Relaxed structures from a DFT study of vanadium (V, which isn't a vacancy) on Y's site in Y3Al5O12 (Ia-3d)

They can include metastable forms and reference structures, such as a clean host or a free molecule. Learned potentials proposed many of the starting structures, and made any amorphous part.

A periodic cell (Al20O48VY11, charge +2), relaxed in r2SCAN with forces of up to 0.14 eV/Å left:
80
Lattice="6.0052 6.0052 -6.0052 6.0052 6.0052 6.0052 6.0052 -6.0052 -6.0052" pbc="T T T"
O 11.858 0.533 -10.15
Al 9.02 -2.986 -9.018
Al 10.572 0.015 -9.003
Al 9.029 3.007 -9
O 13.191 2.16 -8.644
O 9.429 1.216 -8.401
Al 11.996 2.957 -7.5
O 8.415 3.402 -7.202
O 7.777 -0.37 -6.621
O 6.605 -4.218 -6.364
O 11.403 1.775 -6.357
O 12.607 4.204 -6.402
Al 9.009 -1.488 -6.008
Y 9.002 1.504 -6.011
Y 15.009 4.518 -6.002
Al 6.021 5.992 -6.011
Al 9.01 4.51 -5.946
O 6.582 1.778 -5.672
O 10.258 -0.368 -5.463
O 13.781 6.38 -5.408
O 7.828 5.665 -5.181
O 8.407 -2.633 -4.778
O 14.425 2.655 -4.793
O 9.614 3.358 -4.774
Y 6.009 -2.933 -4.539
Al 5.968 2.982 -4.533
Y 12.009 3.015 -4.506
O 6.367 -0.619 -4.239
O 12.396 0.602 -4.209
O 11.581 5.4 -4.219
O 8.64 1.189 -3.615
O 15.441 4.818 -3.597
O 9.181 7.194 -3.508
O 4.777 2.382 -3.376
O 7.185 3.543 -3.412
O 13.245 8.412 -3.376
V 7.497 6.189 -3.059
Al 9.033 -2.968 -2.995
Y 4.503 0.013 -3.011
Al 7.49 -0.007 -3.016
Y 10.513 0.013 -3.009
Al 8.94 2.989 -3.044
Al 10.434 6.003 -3.021
Y 13.508 6.011 -3.008
O 4.835 -2.403 -2.65
O 10.759 2.459 -2.637
O 13.236 3.616 -2.638
O 9.033 4.955 -2.568
O 8.607 -1.236 -2.41
O 2.633 1.233 -2.378
O 5.945 5.573 -1.924
O 6.371 0.615 -1.789
O 11.577 6.594 -1.819
Y 6.046 2.964 -1.53
Al 12.008 3.003 -1.516
Y 12.026 9.017 -1.513
O 8.423 2.664 -1.225
O 3.649 3.414 -1.228
O 9.614 8.667 -1.232
O 7.821 6.433 -0.657
O 4.179 -0.354 -0.601
O 10.243 0.382 -0.562
O 11.358 4.228 -0.414
Y 2.996 1.533 -0.059
Al 5.985 -0.004 -0.005
Al 9.003 1.514 -0.002
Y 8.964 4.523 0.03
Al 6.055 6.042 0.007
Al 11.989 6.013 -0.026
Al 9.04 7.539 -0.007
O 6.608 4.234 0.332
O 5.37 1.784 0.39
O 11.419 10.239 0.359
O 10.211 6.372 0.606
O 9.648 2.618 1.222
Al 6.023 3.013 1.485
O 8.646 4.789 2.388
O 4.792 3.593 2.618
Al 7.525 6.013 3.011
O 6.411 5.417 4.245

A periodic cell (Al20O48VY11, atomic moments summing to 1.9 μB), relaxed in r2SCAN:
80
Lattice="6.0052 6.0052 -6.0052 6.0052 6.0052 6.0052 6.0052 -6.0052 -6.0052" pbc="T T T"
O 11.82 0.611 -10.131
Al 10.586 -0.015 -9.016
Al 9.028 2.978 -9.015
O 13.241 2.318 -8.582
O 9.415 1.185 -8.424
Al 12.003 2.98 -7.491
O 8.425 3.338 -7.234
O 7.783 -0.384 -6.622
O 6.602 -4.22 -6.384
O 11.388 1.774 -6.365
O 12.614 4.204 -6.373
Al 8.998 -1.521 -6.016
Y 9.003 1.485 -6.004
Al 9.018 4.484 -6.022
Y 15.027 4.5 -5.996
Al 6.054 5.982 -5.983
Al 12.004 5.996 -6.013
O 6.588 1.766 -5.667
O 7.805 5.615 -5.492
O 10.23 -0.396 -5.432
O 13.795 6.36 -5.4
O 8.39 -2.641 -4.785
O 14.411 2.628 -4.798
O 9.612 3.367 -4.79
Y 6.029 -3.023 -4.506
Al 5.995 2.979 -4.519
Y 11.997 3.005 -4.504
O 6.37 -0.61 -4.233
O 12.387 0.59 -4.231
O 11.6 5.395 -4.215
O 8.656 1.189 -3.623
O 15.425 4.789 -3.609
O 9.251 7.18 -3.587
O 4.776 2.373 -3.386
O 7.208 3.505 -3.388
O 13.237 8.387 -3.381
Y 4.506 -0.006 -3.003
Al 7.506 -0.008 -3.018
Y 10.508 -0.011 -3.01
Al 3.01 2.99 -3.007
Al 8.96 3.018 -3.022
Al 10.433 5.99 -3.013
Y 13.513 5.995 -3.009
Al 9.01 8.992 -3.002
V 7.507 6.22 -2.79
O 4.816 -2.417 -2.643
O 10.771 2.436 -2.635
O 13.229 3.602 -2.643
O 8.633 -1.232 -2.407
O 2.624 1.203 -2.402
O 9.201 4.873 -2.389
O 6.385 0.594 -1.794
O 5.76 5.411 -1.822
O 11.603 6.584 -1.813
Y 6.029 3.005 -1.53
Al 12.008 3.001 -1.509
Y 12.018 9.003 -1.513
O 8.413 2.616 -1.213
O 3.614 3.366 -1.224
O 9.631 8.645 -1.223
O 7.778 6.426 -0.684
O 4.231 -0.388 -0.624
O 10.249 0.363 -0.558
O 11.387 4.209 -0.382
Y 2.981 1.468 0.008
Al 9.011 1.49 0.005
Y 8.984 4.493 -0.018
Al 6.004 6 -0.014
Al 11.99 5.992 -0.021
Al 9.016 7.517 -0.018
O 5.394 1.774 0.368
O 6.626 4.218 0.368
O 11.408 10.217 0.368
O 10.196 6.358 0.589
O 9.633 2.618 1.212
Al 6.017 2.986 1.487
O 8.645 4.771 2.399
O 4.785 3.57 2.613
Al 7.508 5.985 3
O 6.358 5.381 4.197

A periodic cell (Al20O48VY11, charge -2), relaxed in r2SCAN with forces of up to 0.18 eV/Å left:
80
Lattice="6.0052 6.0052 -6.0052 6.0052 6.0052 6.0052 6.0052 -6.0052 -6.0052" pbc="T T T"
O 11.6 0.613 -10.264
Al 10.561 -0.018 -9
O 13.27 2.407 -8.588
O 9.393 1.198 -8.413
Al 12.019 2.984 -7.503
O 8.416 3.354 -7.224
O 7.799 -0.379 -6.618
O 6.607 -4.251 -6.435
O 11.397 1.783 -6.372
O 12.601 4.21 -6.366
Al 9.021 -1.508 -6.018
Y 9.016 1.488 -6.008
Al 8.997 4.489 -5.995
Y 15.021 4.499 -5.999
Al 6.002 5.979 -5.995
O 6.599 1.768 -5.661
O 10.242 -0.38 -5.431
O 7.752 5.571 -5.393
O 13.8 6.361 -5.399
O 8.415 -2.584 -4.771
O 14.417 2.644 -4.788
O 9.623 3.354 -4.8
Y 6.079 -3.12 -4.49
Al 5.998 2.975 -4.514
Y 12.002 2.991 -4.501
O 6.379 -0.593 -4.218
O 12.366 0.599 -4.203
O 11.625 5.4 -4.215
O 8.665 1.179 -3.622
O 15.392 4.783 -3.588
O 9.407 7.246 -3.619
O 4.775 2.379 -3.382
O 7.226 3.464 -3.398
O 13.227 8.387 -3.373
V 7.5 6.276 -3.253
Al 3.021 -3.016 -3.018
Y 4.499 -0.018 -2.999
Al 7.513 -0.011 -3.006
Y 10.515 -0.01 -3.006
Al 3.004 2.985 -2.99
Al 8.981 3.027 -3.014
Al 10.454 5.981 -2.999
Y 13.509 5.994 -3.005
Al 9.017 8.994 -2.989
O 4.806 -2.422 -2.635
O 10.783 2.406 -2.635
O 13.22 3.6 -2.637
O 8.645 -1.222 -2.382
O 2.626 1.203 -2.421
O 9.336 4.787 -2.391
O 6.376 0.576 -1.789
O 5.675 5.373 -1.804
O 11.626 6.576 -1.795
Al 12 2.998 -1.507
Y 6.019 3.054 -1.537
Y 12.008 8.993 -1.508
O 8.401 2.606 -1.221
O 3.59 3.345 -1.208
O 9.636 8.635 -1.202
O 4.201 -0.381 -0.595
O 10.22 0.361 -0.611
O 7.785 6.399 -0.519
O 11.422 4.197 -0.36
Y 8.991 4.526 -0.071
Al 5.987 0.002 0.001
Al 9.008 1.496 0.003
Al 6.033 6.001 -0.045
Al 12.007 5.979 0
Al 9.013 7.504 0.007
Y 2.927 1.468 0.108
O 5.427 1.786 0.354
O 6.621 4.209 0.377
O 11.384 10.197 0.366
O 10.232 6.37 0.606
O 9.585 2.637 1.205
Al 6.011 2.989 1.492
O 8.637 4.776 2.41
O 4.798 3.602 2.625
Al 7.504 5.993 3.002
O 6.378 5.373 4.219

A periodic cell (Al20O48VY11, charge -2, atomic moments summing to 2 μB), relaxed in r2SCAN with forces of up to 0.15 eV/Å left:
80
Lattice="6.0052 6.0052 -6.0052 6.0052 6.0052 6.0052 6.0052 -6.0052 -6.0052" pbc="T T T"
O 11.697 0.662 -10.198
Al 10.582 -0.001 -9.012
O 13.229 2.571 -8.634
O 9.414 1.21 -8.423
Al 12 3.036 -7.508
O 8.415 3.38 -7.224
O 7.787 -0.39 -6.612
O 6.634 -4.213 -6.373
O 11.417 1.785 -6.413
O 12.586 4.239 -6.364
Al 9.018 -1.509 -6.026
Y 9.019 1.492 -6.014
Al 8.999 4.504 -5.994
Y 15.024 4.512 -6.002
Al 6.029 6.002 -5.958
Al 12.001 6.01 -5.997
O 6.579 1.764 -5.651
O 10.252 -0.393 -5.456
O 7.787 5.612 -5.379
O 13.793 6.391 -5.403
O 8.414 -2.617 -4.799
O 14.419 2.625 -4.794
O 9.615 3.376 -4.793
Y 6.021 -3.03 -4.484
Al 5.993 2.968 -4.509
Y 11.999 2.993 -4.501
O 6.367 -0.594 -4.218
O 12.408 0.589 -4.24
O 11.599 5.426 -4.215
O 8.656 1.187 -3.622
O 15.417 4.794 -3.595
O 9.306 7.217 -3.602
O 4.767 2.378 -3.379
O 7.222 3.433 -3.383
O 13.234 8.409 -3.392
Al 3.005 -3.003 -3.006
Al 8.99 -2.995 -2.994
Y 4.491 -0.001 -3.006
Al 7.509 -0.001 -3.005
Y 10.525 0.002 -3.01
Al 8.988 2.994 -3.018
V 7.589 6.011 -2.983
Al 10.444 6.003 -3.005
Y 13.51 6.005 -3.001
O 4.769 -2.381 -2.633
O 10.788 2.416 -2.609
O 13.232 3.599 -2.622
O 8.659 -1.187 -2.388
O 2.631 1.212 -2.4
O 9.306 4.791 -2.404
O 6.366 0.591 -1.792
O 5.695 5.343 -1.821
O 11.597 6.583 -1.794
Y 6.02 3.028 -1.532
Al 12.016 3.003 -1.492
Y 12.007 9.012 -1.509
O 8.411 2.615 -1.211
O 3.603 3.349 -1.22
O 9.617 8.636 -1.218
O 4.204 -0.362 -0.604
O 10.25 0.388 -0.557
O 7.788 6.4 -0.642
O 11.404 4.213 -0.364
Al 6.028 6.007 -0.053
Y 2.98 1.485 0.042
Al 9.018 1.506 0.014
Y 8.989 4.516 -0.046
Al 12 5.998 -0.012
Al 9 7.507 -0.018
O 5.399 1.791 0.358
O 6.636 4.211 0.36
O 11.415 10.222 0.399
O 10.206 6.366 0.598
O 9.608 2.653 1.213
Al 6.011 3.002 1.485
O 8.636 4.79 2.393
O 4.785 3.588 2.604
Al 7.512 6.004 3
Al 9.009 9.006 3
O 6.397 5.414 4.229

A periodic cell (Al20O48VY11, charge -1, atomic moments summing to 2.7 μB), relaxed in r2SCAN with forces of up to 0.23 eV/Å left:
80
Lattice="6.0052 6.0052 -6.0052 6.0052 6.0052 6.0052 6.0052 -6.0052 -6.0052" pbc="T T T"
O 11.693 0.623 -10.244
Al 10.583 -0.009 -9.033
O 13.22 2.431 -8.599
O 9.404 1.194 -8.431
Al 11.99 3.016 -7.495
O 8.418 3.327 -7.239
O 7.793 -0.385 -6.622
O 6.613 -4.218 -6.402
O 11.395 1.79 -6.371
O 12.612 4.215 -6.36
Al 9.007 -1.522 -6.016
Y 9.009 1.481 -6.011
Al 9.014 4.483 -6.034
Y 15.028 4.504 -6.001
Al 6.038 5.984 -5.988
O 6.596 1.764 -5.674
O 7.794 5.612 -5.565
O 10.23 -0.391 -5.423
O 13.801 6.359 -5.393
O 8.393 -2.64 -4.793
O 14.413 2.644 -4.788
O 9.619 3.358 -4.81
Y 6.013 -3.059 -4.504
Al 6 2.969 -4.519
Y 11.997 3.003 -4.499
O 6.379 -0.605 -4.222
O 12.372 0.601 -4.222
O 11.614 5.4 -4.218
O 8.672 1.178 -3.634
O 15.41 4.785 -3.603
O 9.312 7.209 -3.583
O 4.77 2.374 -3.389
O 7.219 3.437 -3.389
O 13.225 8.385 -3.383
Y 4.5 -0.009 -3.006
Al 7.517 -0.007 -3.013
Y 10.51 -0.011 -3.007
Al 3.008 2.991 -2.999
Al 8.977 3.015 -3.019
Al 10.437 5.975 -3.006
Y 13.511 5.994 -3.008
Al 9.003 8.993 -3.002
V 7.508 6.296 -2.707
O 4.789 -2.405 -2.643
O 10.79 2.4 -2.641
O 13.223 3.61 -2.642
O 8.647 -1.225 -2.397
O 2.622 1.201 -2.408
O 9.326 4.764 -2.373
O 6.385 0.588 -1.798
O 5.702 5.42 -1.794
O 11.615 6.577 -1.804
Y 6.03 3.032 -1.545
Al 12.005 3.001 -1.509
Y 12.01 8.998 -1.516
O 8.401 2.601 -1.21
O 3.603 3.351 -1.218
O 9.624 8.638 -1.208
O 4.24 -0.394 -0.624
O 10.23 0.356 -0.596
O 7.799 6.411 -0.568
O 11.41 4.203 -0.363
Y 9.001 4.502 -0.051
Al 6 -0.002 -0.006
Y 2.979 1.449 0.034
Al 9.014 1.487 0.003
Al 6.012 6.001 -0.009
Al 12.004 5.985 -0.012
Al 9.03 7.514 0.019
O 5.405 1.778 0.353
O 6.622 4.211 0.368
O 11.4 10.198 0.362
O 10.226 6.362 0.604
O 9.609 2.633 1.205
Al 6.007 2.986 1.484
O 8.634 4.779 2.401
O 4.785 3.579 2.616
Al 9.015 2.986 2.987
Al 7.497 5.99 3.001
O 6.343 5.369 4.186

A periodic cell (Al20O48VY11, charge +1, atomic moments summing to 1 μB), relaxed in r2SCAN with forces of up to 0.12 eV/Å left:
80
Lattice="6.0052 6.0052 -6.0052 6.0052 6.0052 6.0052 6.0052 -6.0052 -6.0052" pbc="T T T"
O 11.905 0.537 -10.087
Al 10.58 -0.015 -9.014
Al 9.032 2.974 -9.014
O 13.228 2.256 -8.573
O 9.424 1.185 -8.425
Al 11.993 2.973 -7.48
O 8.428 3.34 -7.237
O 7.778 -0.388 -6.619
O 6.594 -4.225 -6.372
O 11.391 1.77 -6.352
O 12.613 4.202 -6.377
Al 8.997 -1.521 -6.01
Al 12.007 0.003 -5.997
Y 8.999 1.482 -6.005
Al 9.026 4.48 -6.02
Y 15.028 4.505 -5.994
Al 6.07 5.966 -6.002
Al 12.002 5.994 -6.012
O 6.585 1.765 -5.663
O 7.821 5.618 -5.458
O 10.233 -0.396 -5.434
O 13.792 6.363 -5.404
O 8.394 -2.654 -4.778
O 14.411 2.625 -4.8
O 9.606 3.362 -4.788
Y 6.032 -2.999 -4.514
Al 5.988 2.981 -4.522
Y 11.996 3.008 -4.499
O 6.364 -0.621 -4.237
O 12.401 0.586 -4.233
O 11.59 5.395 -4.214
O 8.644 1.189 -3.622
O 15.434 4.789 -3.608
O 9.189 7.163 -3.505
O 4.779 2.369 -3.383
O 7.194 3.542 -3.388
O 13.241 8.389 -3.385
Y 4.505 -0.005 -3.003
Al 7.495 -0.008 -3.019
Y 10.51 -0.009 -3.007
Al 3.011 2.991 -3.009
Al 8.944 3.002 -3.036
Al 10.438 5.989 -3.01
Y 13.513 5.995 -3.008
Al 9.013 9.014 -2.993
V 7.506 6.212 -2.802
O 4.828 -2.422 -2.647
O 10.758 2.448 -2.635
O 13.232 3.598 -2.64
O 9.116 4.916 -2.455
O 8.62 -1.233 -2.41
O 2.626 1.205 -2.391
O 6.382 0.606 -1.793
O 5.822 5.489 -1.838
O 11.596 6.582 -1.813
Y 6.029 2.978 -1.526
Al 12.005 2.994 -1.51
Y 12.021 9.003 -1.516
O 8.419 2.629 -1.217
O 3.629 3.38 -1.227
O 9.629 8.657 -1.228
O 7.791 6.437 -0.746
O 4.229 -0.385 -0.628
O 10.261 0.362 -0.547
O 11.371 4.211 -0.394
Y 2.98 1.474 -0.023
Al 9.014 1.488 -0.002
Y 8.981 4.488 0.005
Al 11.987 5.994 -0.024
Al 9.026 7.528 -0.026
O 5.378 1.772 0.382
O 6.621 4.224 0.355
O 11.415 10.22 0.364
O 10.185 6.355 0.585
O 9.65 2.604 1.213
Al 6.017 2.992 1.487
O 8.651 4.766 2.387
O 4.781 3.568 2.612
Al 7.519 5.983 2.999
O 6.371 5.381 4.197

A periodic cell (Al20O48VY11, charge +2), relaxed in r2SCAN with forces of up to 0.16 eV/Å left:
80
Lattice="6.0052 6.0052 -6.0052 6.0052 6.0052 6.0052 6.0052 -6.0052 -6.0052" pbc="T T T"
O 12.055 0.547 -9.966
Al 10.626 -0.025 -8.992
Al 9.05 2.956 -9.005
O 13.259 2.247 -8.509
O 9.463 1.173 -8.422
Al 11.973 2.991 -7.44
O 8.46 3.316 -7.238
O 7.778 -0.39 -6.622
O 6.58 -4.225 -6.358
O 12.628 4.203 -6.356
O 11.387 1.77 -6.327
Al 6.113 5.944 -6.051
Al 8.998 -1.523 -6.011
Y 8.989 1.475 -5.996
Al 9.045 4.475 -6.032
Y 15.045 4.516 -5.974
Al 12.014 5.995 -6.003
Al 11.981 -0.005 -5.942
O 6.577 1.754 -5.675
O 7.841 5.622 -5.564
O 10.236 -0.404 -5.427
O 13.805 6.365 -5.395
O 8.395 -2.649 -4.768
O 14.418 2.639 -4.788
O 9.595 3.371 -4.766
Y 6.047 -2.963 -4.532
Al 5.989 2.961 -4.519
Y 12 3.021 -4.475
O 6.366 -0.625 -4.235
O 12.41 0.589 -4.224
O 11.568 5.397 -4.2
O 8.667 1.151 -3.633
O 15.474 4.792 -3.595
O 9.151 7.207 -3.505
O 4.773 2.353 -3.382
O 7.194 3.431 -3.37
O 13.258 8.377 -3.378
Al 8.919 2.925 -3.052
Y 4.515 -0.002 -2.992
Al 7.503 -0.021 -3.019
Y 10.522 -0.013 -2.996
Al 3.021 2.989 -2.997
Al 10.415 6.021 -3.018
Y 13.522 5.991 -3
O 4.859 -2.435 -2.65
O 10.747 2.467 -2.632
O 13.239 3.598 -2.628
V 7.52 6.359 -2.63
O 8.629 -1.24 -2.399
O 2.63 1.2 -2.383
O 8.968 5.062 -2.443
O 6.403 0.603 -1.788
O 5.89 5.505 -1.799
O 11.576 6.581 -1.816
Y 6.044 2.947 -1.52
Al 12 2.996 -1.506
Y 12.049 9.009 -1.505
O 8.455 2.642 -1.21
O 3.642 3.379 -1.22
O 9.648 8.665 -1.22
O 7.777 6.486 -0.729
O 4.262 -0.399 -0.638
O 10.288 0.358 -0.522
O 11.363 4.214 -0.391
Y 2.983 1.458 -0.038
Al 9.036 1.486 0.006
Al 11.986 5.993 -0.03
Al 9.067 7.558 0.008
Y 8.987 4.467 0.06
O 5.385 1.764 0.393
O 6.641 4.227 0.365
O 11.439 10.23 0.385
O 10.176 6.342 0.586
O 9.673 2.597 1.226
Al 6.038 2.982 1.489
O 8.667 4.759 2.395
O 4.804 3.568 2.612
Al 3.059 3.05 3.009
Al 7.53 5.977 3.003
O 6.367 5.362 4.174

A periodic cell (Al20O48VY11, charge +1, atomic moments summing to 1 μB), relaxed in r2SCAN with forces of up to 0.11 eV/Å left:
80
Lattice="6.0052 6.0052 -6.0052 6.0052 6.0052 6.0052 6.0052 -6.0052 -6.0052" pbc="T T T"
O 11.867 0.463 -10.157
Al 10.603 -0.019 -8.969
Al 9.022 2.997 -9
Al 14.94 3.017 -8.959
O 13.2 2.495 -8.629
O 9.446 1.196 -8.401
Al 11.996 3.012 -7.485
O 8.411 3.351 -7.21
O 7.794 -0.376 -6.599
O 11.417 1.774 -6.368
O 6.62 -4.243 -6.346
O 12.591 4.222 -6.335
Al 9.02 -1.508 -5.993
Al 6.004 -0.004 -5.994
Y 9.026 1.479 -6.014
Al 9.04 4.457 -5.993
Y 15.003 4.504 -5.994
Al 11.99 5.999 -5.976
O 6.615 1.787 -5.63
O 10.262 -0.379 -5.444
O 13.788 6.374 -5.382
O 7.787 5.55 -5.31
O 8.434 -2.662 -4.781
O 14.446 2.66 -4.762
O 9.637 3.339 -4.776
Y 6.029 -2.972 -4.473
Al 5.989 3.013 -4.527
Y 12.032 2.986 -4.485
O 6.393 -0.622 -4.204
O 12.367 0.616 -4.185
O 11.594 5.411 -4.184
O 8.623 1.229 -3.592
O 15.44 4.805 -3.576
O 9.061 7.002 -3.541
O 7.226 3.745 -3.444
O 13.237 8.388 -3.363
O 4.837 2.407 -3.347
V 7.523 5.767 -3.311
Y 4.506 -0.008 -3.002
Al 7.502 0.003 -2.979
Y 10.516 0.002 -2.999
Al 3.031 3.019 -2.992
Al 9.027 2.985 -2.998
Al 10.433 5.966 -2.972
Y 13.52 6 -2.992
O 4.777 -2.38 -2.616
O 10.795 2.411 -2.604
O 13.242 3.605 -2.613
O 8.659 -1.188 -2.374
O 2.645 1.22 -2.383
O 9.218 4.791 -2.435
O 5.898 5.41 -1.89
O 6.365 0.6 -1.765
O 11.588 6.598 -1.789
Y 6.034 2.997 -1.479
Al 12.026 2.996 -1.477
Y 12.001 8.973 -1.506
O 8.385 2.625 -1.218
O 3.638 3.382 -1.209
O 9.596 8.626 -1.215
O 4.186 -0.367 -0.586
O 10.239 0.376 -0.555
O 7.824 6.379 -0.484
O 11.399 4.22 -0.371
Y 2.984 1.501 -0.03
Al 9.002 1.504 0.017
Y 8.983 4.526 0.015
Al 6.08 6.025 -0.001
Al 9.029 7.513 0.033
Al 12.006 11.983 -0.024
O 11.388 10.215 0.34
O 5.36 1.772 0.396
O 6.598 4.199 0.387
O 10.251 6.38 0.634
O 9.643 2.613 1.23
Al 5.997 2.981 1.515
O 8.637 4.786 2.399
O 4.747 3.512 2.645
Al 7.518 6.007 3.003
O 6.39 5.395 4.227

A periodic cell (Al20O48VY11, charge +1, atomic moments summing to 1 μB), relaxed in r2SCAN with forces of up to 0.12 eV/Å left:
80
Lattice="6.0052 6.0052 -6.0052 6.0052 6.0052 6.0052 6.0052 -6.0052 -6.0052" pbc="T T T"
O 11.861 0.527 -10.116
Al 10.568 -0.001 -8.998
Al 14.995 3.015 -8.993
O 13.213 2.28 -8.625
O 9.419 1.211 -8.416
Al 12.003 2.98 -7.5
O 8.416 3.384 -7.219
O 7.782 -0.365 -6.618
O 6.602 -4.215 -6.366
O 11.4 1.785 -6.364
O 12.606 4.217 -6.387
Al 9.003 -1.495 -6.009
Al 12.034 0.025 -6.024
Y 9.004 1.506 -6.011
Al 9.012 4.507 -5.982
Y 15.017 4.518 -6.001
Al 6.049 5.989 -5.998
O 6.589 1.791 -5.652
O 10.242 -0.37 -5.441
O 13.786 6.381 -5.406
O 7.816 5.646 -5.316
O 8.406 -2.637 -4.784
O 14.417 2.638 -4.804
O 9.616 3.368 -4.787
Y 6.024 -2.97 -4.515
Al 5.992 3.017 -4.522
Y 12.005 3.016 -4.508
O 6.368 -0.607 -4.236
O 12.4 0.604 -4.234
O 11.594 5.413 -4.215
O 8.632 1.217 -3.615
O 15.424 4.809 -3.608
O 9.185 7.157 -3.499
O 4.792 2.399 -3.38
O 7.199 3.643 -3.399
O 13.239 8.411 -3.38
Al 3.02 -2.999 -3.005
Y 4.504 0.012 -3.01
Al 7.493 0.009 -3.013
Y 10.51 0.01 -3.012
Al 8.961 3.023 -3.033
Al 10.447 5.995 -3.002
Y 13.511 6.015 -3.011
V 7.505 6.131 -2.974
O 4.818 -2.398 -2.645
O 10.77 2.446 -2.636
O 13.232 3.614 -2.643
O 9.161 4.883 -2.473
O 8.62 -1.214 -2.41
O 2.632 1.229 -2.391
O 5.822 5.483 -1.854
O 6.37 0.62 -1.791
O 11.599 6.605 -1.81
Y 6.031 3.008 -1.521
Al 12.012 3.005 -1.511
Y 12.015 9.015 -1.513
O 8.407 2.643 -1.226
O 3.63 3.403 -1.228
O 9.62 8.671 -1.23
O 7.806 6.424 -0.743
O 4.201 -0.359 -0.612
O 10.25 0.381 -0.557
O 11.377 4.229 -0.401
Al 5.991 0.005 -0.006
Y 2.985 1.51 -0.028
Al 9.006 1.509 -0.003
Y 8.981 4.513 -0.009
Al 11.993 6.016 -0.019
Al 9.016 7.53 -0.036
O 5.372 1.793 0.383
O 6.62 4.237 0.355
O 11.411 10.239 0.353
O 10.197 6.376 0.588
O 9.646 2.623 1.212
Al 6.015 3.013 1.49
O 8.648 4.79 2.386
O 4.778 3.583 2.618
Al 7.52 6.009 2.996
Al 9.018 9.018 2.991
O 6.39 5.414 4.217

A periodic cell (Al20O48VY11, atomic moments summing to 1.9 μB), relaxed in r2SCAN with forces of up to 0.12 eV/Å left:
80
Lattice="6.0052 6.0052 -6.0052 6.0052 6.0052 6.0052 6.0052 -6.0052 -6.0052" pbc="T T T"
O 11.765 0.608 -10.166
Al 10.571 -0.001 -9.014
Al 9.024 2.997 -9.008
O 13.234 2.364 -8.622
O 9.409 1.201 -8.41
Al 12.017 2.985 -7.506
O 8.414 3.368 -7.219
O 7.785 -0.366 -6.615
O 6.616 -4.219 -6.382
O 11.402 1.779 -6.375
O 12.606 4.213 -6.373
Al 9.004 -1.504 -6.016
Y 9.012 1.5 -6.01
Al 9.004 4.499 -5.989
Y 15.016 4.505 -6.008
Al 6.029 6 -5.98
Al 11.997 6.002 -6.003
O 6.603 1.795 -5.637
O 10.236 -0.376 -5.437
O 7.786 5.615 -5.362
O 13.791 6.37 -5.401
O 8.402 -2.629 -4.792
O 14.418 2.631 -4.802
O 9.619 3.368 -4.784
Y 6.03 -3.022 -4.495
Al 6.016 3.03 -4.508
Y 12.01 3.003 -4.508
O 6.373 -0.6 -4.224
O 12.386 0.598 -4.229
O 11.612 5.404 -4.207
O 8.635 1.222 -3.606
O 15.415 4.799 -3.608
O 9.253 7.158 -3.613
O 4.811 2.403 -3.375
O 7.231 3.674 -3.389
O 13.235 8.4 -3.37
Y 4.507 -0.002 -3.004
Al 7.503 0.001 -3.005
Y 10.509 -0.001 -3.006
Al 3.02 3.004 -3.01
Al 8.991 3.029 -3.01
V 7.508 5.973 -2.989
Al 10.451 6.008 -3.005
Y 13.514 6.004 -3.006
Al 8.985 8.979 -3
O 4.804 -2.401 -2.635
O 10.787 2.43 -2.63
O 13.236 3.608 -2.641
O 8.64 -1.216 -2.405
O 2.638 1.218 -2.407
O 9.262 4.847 -2.393
O 5.756 5.39 -1.85
O 6.374 0.602 -1.785
O 11.612 6.607 -1.8
Y 6.026 3.013 -1.507
Al 12.018 3.009 -1.503
Y 12.009 9.006 -1.505
O 8.401 2.627 -1.221
O 3.619 3.376 -1.221
O 9.62 8.642 -1.227
O 7.785 6.386 -0.675
O 4.205 -0.37 -0.603
O 10.238 0.376 -0.576
O 11.397 4.219 -0.377
Y 2.981 1.492 0.016
Al 9.004 1.501 0.003
Y 8.989 4.505 -0.016
Al 6.026 6.009 -0.033
Al 11.997 6.008 -0.005
Al 8.999 7.506 -0.032
O 5.391 1.784 0.375
O 6.615 4.219 0.372
O 11.401 10.232 0.361
O 10.205 6.373 0.596
O 9.624 2.625 1.214
Al 6.012 2.996 1.499
O 8.642 4.785 2.398
O 4.779 3.575 2.624
Al 7.512 6.004 2.998
O 6.377 5.406 4.216
